Calculated properties

triclinic WMoO6 (space group No. 1) by r2SCAN+U -> shear modulus 42 GPa, tensile modulus 94 GPa
orthorhombic TiV2O6 (space group No. 38) by r2SCAN+U -> shear modulus 117 GPa, tensile modulus 299 GPa
monoclinic BeAl4Te7 (space group No. 5) by DFT-r2SCAN -> shear modulus 22 GPa, tensile modulus 54 GPa
Ga5P3Se3 (space group Pc) by r2SCAN+rVV10 -> shear modulus 39 GPa, tensile modulus 97 GPa
Cu2MgS3 (space group Cc) by DFT-r2SCAN -> shear modulus 16 GPa, tensile modulus 44 GPa
rhombohedral Eu2BN2Br (space group No. 166) by DFT-r2SCAN -> shear modulus 18 GPa, tensile modulus 48 GPa
orthorhombic PtBe2 (space group No. 70) by DFT-r2SCAN -> shear modulus 99.7 GPa, tensile modulus 256 GPa
tetragonal SrCoSi3 (space group No. 107) by DFT-r2SCAN -> shear modulus 56 GPa, tensile modulus 142 GPa
orthorhombic CaMgCd2O4 (space group No. 31) by DFT-r2SCAN -> shear modulus 21 GPa, tensile modulus 60 GPa
Ag2In4Se7 (space group C2) by r2SCAN+rVV10 -> shear modulus 13 GPa, tensile modulus 35 GPa
hexagonal HfBeSi (space group No. 194) by r2SCAN+rVV10 -> shear modulus 129 GPa, tensile modulus 303 GPa
rhombohedral ZnGa4P4S (space group No. 160) by r2SCAN+rVV10 -> shear modulus 53 GPa, tensile modulus 132 GPa
Ir2Cu3 (space group R-3m) by DFT-PBEsol -> shear modulus 112 GPa, tensile modulus 290 GPa
trigonal Cu3Co2AlO6 (space group No. 164) by r2SCAN+U -> shear modulus 77 GPa, tensile modulus 205 GPa
orthorhombic LiYTi2O6 (space group No. 26) by DFT-r2SCAN -> shear modulus 79 GPa, tensile modulus 202 GPa
trigonal CsTiMoO4(AsO4) (space group No. 143) by DFT-r2SCAN -> shear modulus 17 GPa, tensile modulus 39 GPa
HgIn4As5 (space group I-4) by DFT-r2SCAN -> shear modulus 19 GPa, tensile modulus 52 GPa
TlBi2 (space group P6/mmm) by DFT-PBEsol -> shear modulus 12 GPa, tensile modulus 32 GPa
monoclinic K2CuAl3Te6 (space group No. 15) by DFT-r2SCAN -> shear modulus 12 GPa, tensile modulus 30 GPa
tetragonal KNa2PO4 (space group No. 114) by DFT-r2SCAN -> shear modulus 23 GPa, tensile modulus 58 GPa
trigonal LuCuTe2 (space group No. 156) by DFT-r2SCAN -> shear modulus 27 GPa, tensile modulus 69 GPa
orthorhombic chromium tetraboride (space group No. 71) by DFT-r2SCAN -> shear modulus 274 GPa, tensile modulus 623 GPa
rhombohedral Sc4Mo3 (space group No. 148) by DFT-r2SCAN -> shear modulus 32 GPa, tensile modulus 87 GPa
hexagonal PaNb3O10 (space group No. 191) by r2SCAN+rVV10 -> shear modulus 105 GPa, tensile modulus 273 GPa
tetragonal GeSi4Se4S2 (space group No. 119) by DFT-r2SCAN -> shear modulus 26 GPa, tensile modulus 64 GPa
orthorhombic scandium monocarbide (space group No. 71) by DFT-PBEsol -> shear modulus 70 GPa, tensile modulus 179 GPa
Cu6CdZn5 (space group P-3m1) by DFT-r2SCAN -> shear modulus 36.9 GPa, tensile modulus 101 GPa
cubic HfO2 (space group Fm-3m) by DFT-r2SCAN -> shear modulus 123 GPa, tensile modulus 321 GPa; vs measured: HfO2 (P21/c): shear modulus = 109.2 GPa (powder, sonic resonance at room temperature); HfO2 (monoclinic, P21/c): Young's modulus = 246 GPa (ceramic, 298 K)
orthorhombic Cs2BiSb (space group No. 19) by DFT-r2SCAN -> shear modulus 5 GPa, tensile modulus 13 GPa
cubic calcium dioxide (space group No. 205) by r2SCAN+rVV10 -> shear modulus 14 GPa, tensile modulus 40 GPa
monoclinic Lu2MoO6 (space group No. 13) by r2SCAN+U -> shear modulus 80 GPa, tensile modulus 209 GPa
hexagonal ScPt4Sn5 (space group No. 187) by DFT-PBEsol -> shear modulus 34 GPa, tensile modulus 94 GPa